First-principles data

## MnP-type IrSi
r2SCAN+D3 results
formation energy: -0.76 eV/atom
experiment: formation enthalpy -127.6 kJ/mol, or -0.6612 eV/atom (powder, high-temperature mixing calorimetry)